Benchmark for Mn3N2 (I4/mmm)

Lattice constant c: calculated: GGA-PBEsol 11.57 Å | lab: 12.126 Å (tetragonal); 12.265 Å (powder, XRD Rietveld refinement)
Lattice constant a: calculated: GGA-PBEsol 2.813 Å | lab: 2.977 Å (powder, XRD Rietveld refinement); 2.974 Å (tetragonal)
Formation energy: calculated: MACE-MPA-0 (machine-learned potential) -0.283 eV/atom; GGA-PBE -0.258 eV/atom | lab: -191.63 kJ/mol, or -0.39722 eV/atom (formation enthalpy, 298 K); -194 kJ/mol, or -0.403 eV per atom (formation enthalpy, give or take 0.016, for the composition Mn₃N₁.₉₅, by oxide melt solution calorimetry); -191.6 kJ/mol, or -0.39722 eV/atom (formation enthalpy, η, 298 K); -204.2 kJ/mol, or -0.4233 eV/atom (formation enthalpy, tetragonal)